First-principles data

At the DFT (r2SCAN) level, LiBeSb (F-43m) shows a formation energy of -0.24 eV per atom. At the DFT (r2SCAN) level, EuYbPCl (P-3m1) shows a formation energy of -1.89 eV per atom. According to r2SCAN+D4, HfNbI6 (P-62m) has a formation energy of -0.84 eV per atom. At the DFT (r2SCAN) level, La3Zn11 (Immm) shows a formation energy of -0.35 eV per atom. At the DFT (r2SCAN) level, Li4GeO3(O2) (Pm) shows a formation energy of -1.82 eV per atom. According to r2SCAN+rVV10, SnI2F2 (C2/m) has a formation energy of -1.56 eV per atom. According to r2SCAN+rVV10, K2AgAuI6 (C2/m) has a formation energy of -0.75 eV per atom. At the DFT (r2SCAN) level, Li4Mo5O10 (P-1) shows a formation energy of -2.06 eV per atom. At the DFT (r2SCAN) level, Ba2ZnAlSi2 (Pmm2) shows a formation energy of -0.47 eV per atom. According to DFT (r2SCAN), Cr3ReB2 (Fmm2) has a formation energy of -0.26 eV per atom. According to r2SCAN+rVV10, KMnCrTe2 (P4_2/mmc) has a formation energy of -0.72 eV per atom. At the r2SCAN+rVV10 level, ordered Cs0.5Rb0.5PdF3 (Fm-3m) shows a formation energy of -2.18 eV per atom. According to DFT (r2SCAN), ordered Sn0.1Ge0.8Si0.1 (P1) (no spin) has a formation energy of 0.03 eV per atom. At the DFT (r2SCAN) level, Fe5O8 (P-1) shows a formation energy of -1.58 eV per atom. At the DFT (r2SCAN) level, NaCu2O2(SO4)2 (C2/m) shows a formation energy of -1.10 eV per atom. According to DFT (r2SCAN), CrBe3 (P6_3/mmc) (no spin) has a formation energy of 0.05 eV per atom. At the r2SCAN+rVV10 level, rubidium iodide (P6_3/mmc) shows a formation energy of -1.62 eV per atom. When RbI (Fm-3m) is measured, the formation enthalpy is -330 kJ/mol, or -1.7 eV/atom (298 K, thermochemical table). According to DFT (r2SCAN), Y2Ni2Al (Immm) has a formation energy of -0.52 eV per atom. At the r2SCANh level, LiCaN (Pnma) shows a formation energy of -0.76 eV per atom. Experimentally, LiCaN (Pnma) has a formation enthalpy of -217 kJ/mol (powder, high-temperature oxide melt drop solution calorimetry). At the DFT (r2SCAN) level, TlCrMo2O8 (P-3) shows a formation energy of -2.06 eV per atom. According to HSEsol, K2AgPtCl6 (P2_1/c) has a formation energy of -1.20 eV per atom. At the r2SCAN+rVV10 level, BaTiGe3O9 (P-6c2) shows a formation energy of -2.44 eV per atom. According to DFT (r2SCAN), Rb13O7 (Imm2) has a formation energy of -1.03 eV per atom. At the DFT (r2SCAN) level, BeFeF4 (I41/amd) shows a formation energy of -2.89 eV per atom.